orthorhombic NaRh2P2 in Amm2 / r²SCAN / magnetic moment 0.00 μB per atom
orthorhombic BiSBr in Pnma, gap: own, wavelength: 589, thickness: 500 / PBE+D3 with independent particles and PBE+D3's gap / high-frequency dielectric constant ε_∞ in the independent-particle approximation 8.80
monoclinic Sn(NH3)2Br2 in C2 / r²SCAN / calculated min. direct gap 3.10 eV
PbUO2F6 in R-3 / r²SCAN / volume per atom 14.3 Å³/atom
PtAs2 in Pa-3, gap: HSE06, wavelength: 589, thickness: 500 / an independent-particle absorption spectrum with spin-orbit coupling (PBE, with HSE06's shift) / calculated absorption onset offset E_onset − E_g including SOC 0.77 eV / variation of the optical absorption onset with polarisation (SOC included) 0.00 eV / absorption coefficient at 589 nm with SOC 37.67 per μm / upper limit of solar power conversion efficiency (PCE) for a 500 nm film with SOC included 10.6 % / refractive index n at 589 nm (with SOC) 6.16 / birefringence at 589 nm with SOC 0.000
monoclinic Ag4IBr4Cl in Cm / r2SCAN+rVV10 / density ρ 5.83 g/cc / crystal binding energy relative to isolated atoms 2.51 eV/atom
SnClF in Pnma / r2SCAN+rVV10 / ΔE_f -1.83 eV/atom
ReBe5 in F-43m / r²SCAN / magnetic moment 0.00 μB per atom
trigonal TiTeS in P3m1 / r2SCAN+D4, from the optical spectrum / conduction-electron plasma energy 1.57 eV
monoclinic CsKLa2O4 in Pm / r²SCAN (remark: without LO-TO splitting) / ω_max(Γ) 448 cm⁻¹
hexagonal YAcBr6 in P-6 / r2SCAN+rVV10 / volume per atom 30.8 Å³/atom
cubic MgTlAs in F-43m / derived from perturbation theory for the dielectric response (r2SCAN) / refractive index for light polarised along the slowest principal axis 6.67 / mean Born effective charge Z* of thallium 3.75 e
orthorhombic Rb2ZrTe3 in Cmc21 / r2SCAN+rVV10 / magnetic moment 0.00 μB per atom
monoclinic RbSnCl3 in P21/m / r2SCAN+rVV10 / frequency of the highest optical mode at q = 0 neglecting LO–TO splitting 296 cm⁻¹ / phonon frequency ω of the strongest Raman-active mode with 120 < ω < 400 cm⁻¹ 196 cm⁻¹ / Raman scattering efficiency of the strongest peak in the 120–400 cm⁻¹ range 1219.7 10⁻⁹ per cm and steradian / Raman efficiency summed over all non-longitudinal modes between 120 and 400 cm⁻¹ 1616.2 10⁻⁹ per cm and steradian / fraction of the full spectrum's integrated Raman intensity due to the strongest line from 120 to 400 cm⁻¹ 63 %
tetragonal RaAu2 in I41/amd / isotropic Eliashberg theory in PBEsol / superconducting T_c within the isotropic approximation to Eliashberg theory 0.0 K
orthorhombic LiMgGa in Pnma / r²SCAN / magnetic moment 0.00 μB per atom
trigonal LiScTe2 in P-3m1 / HSE / calculated min. direct gap 2.07 eV
hexagonal KCdSb in P63/mmc / r2SCAN+rVV10 / volume per atom 33.5 Å³/atom
NaCl-type LaS / r2SCAN+rVV10 / direction-averaged CLTE at room temperature (full QHA with r2SCAN) 9.7 ppm/°C / r2SCAN phonon-mode CTE compensation ratio −α_neg/α_pos at room temperature 1 % [measured: linear thermal expansion coefficient 11.6 10⁻⁶/K (cubic)]
rhombohedral Li3MoF6 in R3 / harmonic phonons (r2SCAN+U, with PBEsol+U's Born charges) / softest zone-centre optic mode frequency (r²SCAN+U, negative when imaginary) 144 cm⁻¹ / ω_max(Γ) (r2SCAN+U, no LO-TO splitting) 518 cm⁻¹ / minimum phonon frequency over cell-doubling q-points calculated with r2SCAN+U (negative values indicate imaginary modes) 63 cm⁻¹ / wavenumber of the largest imaginary mode at the r²SCAN+U level (written as negative, 0 if absent) 0 cm⁻¹ / upper limit of the r²SCAN+U phonon spectrum 614 cm⁻¹ / average phonon frequency (r2SCAN+U) 300 cm⁻¹
Bi2TaSbO8 in P-1 / HSE (remark: without LO-TO splitting) / ω_max(Γ) 870 cm⁻¹
TaS in P-6m2 / rev-vdW-DF2 / density ρ 11.52 g/cc / decomposition energy (negative if stable) 190 meV atom⁻¹ / DOS(E_F) 0.63 per eV per atom [measured: TaS (phase not stated): density 9.2 g/cm³]
Gd2SnO2I4 in I4/mmm / r2SCAN+rVV10 / volume per atom 28.1 Å³/atom
monoclinic HfO2 in C2/m / r²SCAN / volume per atom 14.5 Å³/atom [measured: HfO2 (P21/c): volume 11.53 Å³/atom (diffraction)]
trigonal Li7B2 in P-3m1 / r²SCAN / magnetic moment 0.00 μB per atom
tetragonal Sr7Mg in P4/mmm / r²SCAN / ΔE_f 0.00 eV/atom
tetragonal NbRu in P4/mmm / a learned potential, harmonic, on a structure that the potential relaxed and DFT didn't / lowest zone-center optical phonon frequency (MLIP, imaginary shown as negative) 157 cm⁻¹ / ω_max(Γ) (MLIP, no LO-TO splitting) 169 cm⁻¹ / phonon ω_min over cell-doubling q (ML potential, < 0 if imaginary) -141 cm⁻¹ / most negative phonon frequency (MLIP, 0 if no imaginary modes) -161 cm⁻¹ / phonon ω_max (MLIP) 249 cm⁻¹
orthorhombic KNa2Ag2Cl5 in Immm / r²SCAN / ΔE_f -1.52 eV/atom
monoclinic KBeBr3 in C2/m / r2SCAN+rVV10 / density ρ 3.22 g/cc / crystal binding energy relative to isolated atoms 3.35 eV/atom
hexagonal Na2SrPb in P63/mmc / HSE / calculated electronic band gap 0.00 eV
Ruddlesden-Popper Cs2CdCl4 / an independent-particle absorption spectrum (r2SCAN+rVV10, shifted to HSE06's gap) / birefringence Δn at 589 nm 0.008 / n at 589 nm 1.72 / calculated blueshift of the optical absorption onset from the electronic band gap 0.54 eV
δ1-MoN / phonons alone in PBEsol, at 300 K / electron λ_mfp(300 K) 3.2 nm